DFT results

- Sr2CaGa2As4 [C2/m], on the lattice of Sr2CaIn2As4: HSE06 calculated VBM–CBM gap 0.37 eV
- Gd2Ni2In [P4/mbm]: HSE06 calculated VBM–CBM gap 0.00 eV
- L12 Ni3Sn [Pm-3m]: BLYP calculated VBM–CBM gap 0.00 eV [observed: Ni3Sn (P63/mmc): band gap = 0 eV (metallic, no gap)]
- Pb5Se4Te [R3m]: HSE06 calculated VBM–CBM gap 1.15 eV
- SnH2F2 [C2/c], at a pressure of 4 GPa: LDA calculated VBM–CBM gap 4.41 eV
- MAX-phase V2GaC, +0.5% [1-100] uniaxial strain: HSE06 calculated VBM–CBM gap 0.00 eV
- Li2CaPbCl6 [R3], uniaxial strain ∥ [0001]: +3%, transverse dimensions constant: LDA calculated VBM–CBM gap 4.10 eV
- BaLaNiSbO6 [Cm]: mBJ calculated VBM–CBM gap 3.48 eV
- AlSiO3 [P-31m], +2% [1-100] uniaxial strain: HSE06 calculated VBM–CBM gap 6.73 eV
- C48H20Cl4 [P-1], at a pressure of 2 GPa: v2-sregTM calculated VBM–CBM gap 1.93 eV
- Al3P2Sb [Immm]: PBEsol calculated VBM–CBM gap 0.00 eV
- Se [C2221]: GW (G₀W₀@r2SCAN) calculated VBM–CBM gap 1.65 eV [observed: Se (hexagonal (grey, metallic), P3121): band gap = 1.79 eV (300 K)]
- SnSiGeO6 [P1], (010) in-plane biaxial strain of +2.4%, no out-of-plane cell relaxation: HSE06@PBE calculated VBM–CBM gap 4.83 eV
- Li2RhGa [F-43m], +2.4% biaxial strain in the (001) plane: GW (G₀W₀@PBEsol) calculated VBM–CBM gap 0.00 eV
- Pb4GeS2Se3 [R-3m]: AM05+U calculated VBM–CBM gap 0.16 eV
- ordered Ta3W0.5Mo0.5 [Pmmm]: TASK calculated VBM–CBM gap 0.00 eV